Simulation summary

yttrium orthoscandate (YScO3) (R-3c, no. 167)
functional: MACE-MPA-0 (machine-learned potential)
ΔEf: -3.59 eV per atom

ZnAg3 (P63/mmc)
functional: DFT (PBEsol)
atomic volume: 15.9 A^3/atom

ordered AlP0.875As0.125 (Pmm2, no. 25), +2% uniaxial strain along [010]
functional: DFT (PBE)
hole eff. mass (directional harmonic avg.): 0.331 m₀
E_strained − E_unstrained: 3.093 meV per atom
uniaxial stress (tension positive): 2.350 GPa

GaSe, sheet
functional: DFT-LDA
valence band maximum below the vacuum level: 6.04 eV

WMoS2Se2 (Pm), +3% biaxial strain in the (001) plane, other dimensions held
functional: GFN1-xTB (tight binding)
remark: doubtful: it relaxed to a cell whose proportions differ from the given one's by over 8%
calculated energy band gap: 0.98 eV
experiment: WMoS2Se2 (alloy, P63/mmc): optical gap 1.74 eV (nanostructure, UV-Vis absorbance)

SnSeTe, sheet
functional: RPBE
density of states within about 0.2 eV of the Fermi energy: 0.817 states/eV per atom

Co5Ni (P2/m), -0.75% biaxial strain in the (001) plane
functional: DFT (PBEsol)
distance from cobalt to the furthest atom in its first coordination sphere: 2.461 Å
lattice strain perpendicular to the (001) planes: 0.409 %

Mg2GeSiO6 (R3, no. 146)
functional: DFT (PBEsol)
ΔEf: -2.51 eV per atom

Cd2HgZn3S6 (P3m1, no. 156)
functional: DFT (PBE)
atomic volume: 23.4 A^3/atom

AgCuAl2 (P4mm, no. 99), -1.5% uniaxial strain along [100]
functional: DFT (PBEsol)
remark: doubtful
E_strained − E_unstrained: 1.195 meV per atom

CdZnGe2O6 (R3)
functional: DFT (PBE)
electron band mass: 0.19 m₀

Al2BAs3 (P3m1, no. 156)
functional: DFT-LDA
remark: doubtful: the gap is so narrow that the bands may be inverted
hole eff. mass (directional harmonic avg.): 0.200 m₀